When ZnTe (F-43m) is measured, the volume is 28.22 Å³/atom (diffraction).
Q: What does rev-vdW-DF2 give for zinc telluride?
A: The mean atomic volume is 30 Å^3/atom.

Task: estimate the PBEsol result for the zinc cadmium telluride ZnCd3Te4 (space group Pm-3m).
Answer: mean atomic volume 26 Å^3/atom

Task: estimate the PW91 result for pyrite-type zinc disulfide.
Answer: mean atomic volume 18 Å^3/atom

Q: What does PBE give for the lanthanum lutetium oxide La3LuO6 (space group R-3)?
A: The mean atomic volume is 17 Å^3/atom.

As measured, Nb3Pb (Pm-3n) has a volume of 18.30 Å³/atom (diffraction).
Task: estimate the PBE result for A15 Nb3Pb (space group Pm-3n).
Answer: mean atomic volume 19 Å^3/atom

Task: estimate the PBEsol result for Hg4Se3S (space group P-43m).
Answer: mean atomic volume 28 Å^3/atom

Q: What does r2SCAN give for Mg3CdS4 (space group C2/m)?
A: The mean atomic volume is 18 Å^3/atom.

When InSb (F-43m) is measured, the volume is 34.12 Å³/atom (diffraction).
Q: What does MACE-MPA-0 (machine-learned potential) give for β-Sn-type indium monoantimonide?
A: The mean atomic volume is 28 Å^3/atom.

Experimentally, SrH2 (Pnma) has a volume of 14.93 Å³/atom (293 K, diffraction).
Task: estimate the PBE result for SrH2 (space group Fm-3m).
Answer: mean atomic volume 17 Å^3/atom

Measurements on LaH2 (Fm-3m) find a volume of 15.17 Å³/atom (diffraction).
Q: What does PBEsol give for fluorite-type lanthanum dihydride (space group Fm-3m)?
A: The mean atomic volume is 15 Å^3/atom.

Experimentally, TiO2 (P42/mnm) has a volume of 10.40 Å³/atom (diffraction).
Task: estimate the PW91 result for titanium(IV) oxide (space group P42/nmc).
Answer: mean atomic volume 10 Å^3/atom

Experimentally, ZnO (P63mc) has a volume of 11.90 Å³/atom (293 K, diffraction).
Q: What does RPBE give for B1 zinc monoxide?
A: The mean atomic volume is 10 Å^3/atom.

Q: What does PBE give for TiBrCl (space group P4/nmm)?
A: The mean atomic volume is 23 Å^3/atom.

Task: estimate the PET-OMat-S (machine-learned potential) result for Cu2ZnSnSSe3 (space group P1).
Answer: mean atomic volume 23 Å^3/atom

As measured, Zn (P63/mmc) has a volume of 15.21 Å³/atom (diffraction).
Task: estimate the PBEsol result for Zn (space group Cmcm).
Answer: mean atomic volume 14 Å^3/atom

When GeO2 (P42/mnm) is measured, the volume is 9.26 Å³/atom (diffraction).
Task: estimate the PBE result for ideal beta-cristobalite germanium oxide (space group Fd-3m).
Answer: mean atomic volume 21 Å^3/atom

Task: estimate the PBEsol result for Na2PdC2 (space group P-3m1).
Answer: mean atomic volume 18 Å^3/atom

In experiments on In2Ge2O7 (C2/m), the volume is 12.54 Å³/atom (diffraction).
Q: What does r2SCAN give for monoclinic indium digermanate?
A: The mean atomic volume is 13 Å^3/atom.

Q: What does r2SCAN give for Ni2Cu5 intermetallic (space group C2/m)?
A: The mean atomic volume is 11 Å^3/atom.

When W (Pm-3n) is measured, the volume is 16.42 Å³/atom (diffraction).
Q: What does spline MEAM (force field) give for beta-wolfram?
A: The mean atomic volume is 16 Å^3/atom.

Measurements on K2AgBi (C2221) find a volume of 35.01 Å³/atom (diffraction).
Q: What does SevenNet-0 (machine-learned potential) give for K2AgBi intermetallic (space group Cmcm)?
A: The mean atomic volume is 37 Å^3/atom.

Task: estimate the r2SCAN result for VMoN2 (space group P-6m2).
Answer: mean atomic volume 9 Å^3/atom

Q: What does PBEsol give for the tungsten vanadium oxide WVO4 (space group Pmn21)?
A: The mean atomic volume is 10 Å^3/atom.

In the lab, Nb3Ge (Pm-3n) shows a volume of 17.25 Å³/atom (diffraction).
Q: What does PET-OMAD-S (machine-learned potential) give for A15 Nb3Ge (space group Pm-3n)?
A: The mean atomic volume is 17 Å^3/atom.

Q: What does PBEsol give for Co2GeS2Se (space group P21)?
A: The mean atomic volume is 14 Å^3/atom.

Task: estimate the PET-OMat-S (machine-learned potential) result for CrGeTe2 (space group Pnnm).
Answer: mean atomic volume 26 Å^3/atom

When Sc3CoC4 (Immm) is measured, the volume is 11.11 Å³/atom (293 K, diffraction).
Task: estimate the r2SCAN result for Sc3CoC4 (space group Immm).
Answer: mean atomic volume 11 Å^3/atom

Task: estimate the SevenNet-l3i5 (machine-learned potential) result for Bi4PO4Cl (space group C2/m).
Answer: mean atomic volume 19 Å^3/atom

Task: estimate the MACE-MPA-0 (machine-learned potential) result for Ta2WCN2 (space group Amm2).
Answer: mean atomic volume 11 Å^3/atom

Q: What does PBEsol give for Li3Cu intermetallic (space group Pm-3m)?
A: The mean atomic volume is 15 Å^3/atom.

Experiment gives AuBr (I41/amd) a volume of 27.85 Å³/atom (diffraction).
Task: estimate the PBE result for I-aurous bromide (space group I41/amd).
Answer: mean atomic volume 32 Å^3/atom

Q: What does MACE-MPA-0 (machine-learned potential) give for Si2GeSn (space group P3m1)?
A: The mean atomic volume is 25 Å^3/atom.